Crystal	Space group	Method	Remark	Result	experiment
Cr3Si-type RhNb3	-	r2SCAN	-	volume per atom 17 Å³ per atom	volume = 16.73 Å³/atom (diffraction)
SnCu2Se2S	Cc, monoclinic	r2SCAN	-	volume per atom 22 Å³ per atom	-
GeVF5	C2/c, monoclinic	r2SCAN+U	the magnetic order is undecided	largest atomic magnetic moment 1.52 μB; magnetisation μ_0M 0.24 T; ferromagnetic stabilization energy relative to the lowest competing magnetic order 0.0 meV per magnetic atom	-
CdAg2SiTe4	I-4, tetragonal	r2SCAN	-	ρ_calc 5.69 g/cm^3; energy above the convex hull of competing phases -2 meV/atom; E_coh per atom 2.80 eV per atom	-
ZnY2O2	I4/mmm, tetragonal	r2SCAN with the coupling to phonons	-	Sommerfeld coefficient γ (r2SCAN, SOC-corrected where applicable) 3.22 mJ/(mol K²)	-
CdCa2Se3	Cc, monoclinic	Boltzmann equation in r2SCAN+rVV10	-	relative coherence contribution to the lattice thermal conductivity at 300 K (BTE, r2SCAN) 9.00 %; max/min LTC anisotropy at 300 K (DFT-r2SCAN + BTE) 1.22; smallest principal value of the lattice thermal conductivity tensor at 300 K from the Boltzmann transport equation with r²SCAN 1.56 W/m-K; ⟨Γ/ω⟩ (phonon BTE, r2SCAN, 300 K) 2.40 %; average κ_lat (r2SCAN+vdW, 300 K) 1.75 W/m-K	-
HgAg2SiSe2S2	C2, monoclinic	r2SCAN	-	modulus of elasticity in shear 14 GPa; Young's modulus 39 GPa	-
Ba2Ag3Ga	Imm2	r2SCAN+rVV10	-	ρ_calc 6.39 g/cm^3; energy above the convex hull of competing phases 51 meV/atom; E_coh per atom 3.12 eV per atom; density of states at the Fermi level 0.64 per eV per atom	-